WC gives TaHfWMo [F-43m] (on the lattice of TaNbWMo) a density of states within about 0.2 eV of the Fermi level of 1.090 states/eV per atom and a mean Fermi velocity of 5.773 10⁵ m/s.

Stillinger-Weber (force field) predicts that CdHgSeTe [R3m] (+2% biaxial strain in the (0001) plane) (remark: without LO-TO splitting) has a highest zone-center phonon of 233 cm⁻¹.

SCAN predicts that ScAlN2 [P4/mmm] (ε_biax = +1.2% in the (001) plane) has an energy relative to the unstrained cell of 4.050 meV/atom and a mean in-plane stress, positive in tension of 5.240 GPa.

r2SCAN gives LaCa4Mg [P4/mmm] (remark: doubtful) a density of states within about 0.2 eV of the Fermi level of 1.354 states/eV per atom.

PET-MAD-S 1.6+D3(BJ) (machine-learned potential) predicts that InGa3Te2S2 [P3m1] (+1.12% shear strain between [1-100] and [11-20]) (remark: without LO-TO splitting) has a highest zone-center phonon of 311 cm⁻¹.

mTASK gives aluminum monotelluride [R-3m] (initial structure: R-3m) a calculated band gap of 2.2 eV.

r2SCAN predicts that scheelite-type barium tungstate (initial structure: I41/a) has a bulk modulus of 63 GPa. When it is measured, the bulk modulus is 52 GPa (scheelite, 300 K, powder x-ray diffraction under pressure).

evGW0@r2SCAN gives Pb3Ge3S2Se2Te2 [Cm] a calculated smallest direct gap of 0.872 eV.

PET-OMat-S (machine-learned potential) predicts that Hf2Sn [Cmmm] (under biaxial strain of +2% in the (100) plane, other dimensions fixed) has an energy relative to the unstrained cell of 11.39 meV/atom and a mean in-plane stress, positive in tension of 3.999 GPa.

PET-OMat-S (machine-learned potential) gives Ta2Nb2AsP3 [Cm] a volume of 16 Å³ per atom.

MACE-MPA-0 (machine-learned potential) predicts that orthorhombic zinc germanium nitride [Pna2_1] (ε_biax = +0.75% in the (001) plane) has an energy relative to the unstrained cell of 1.602 meV/atom and a mean in-plane stress, positive in tension of 2.851 GPa.

HSE12s gives Y2FeZnC [P4/mmm] (+3.6% [110] uniaxial strain) (remark: without LO-TO splitting) a highest zone-center phonon of 706 cm⁻¹.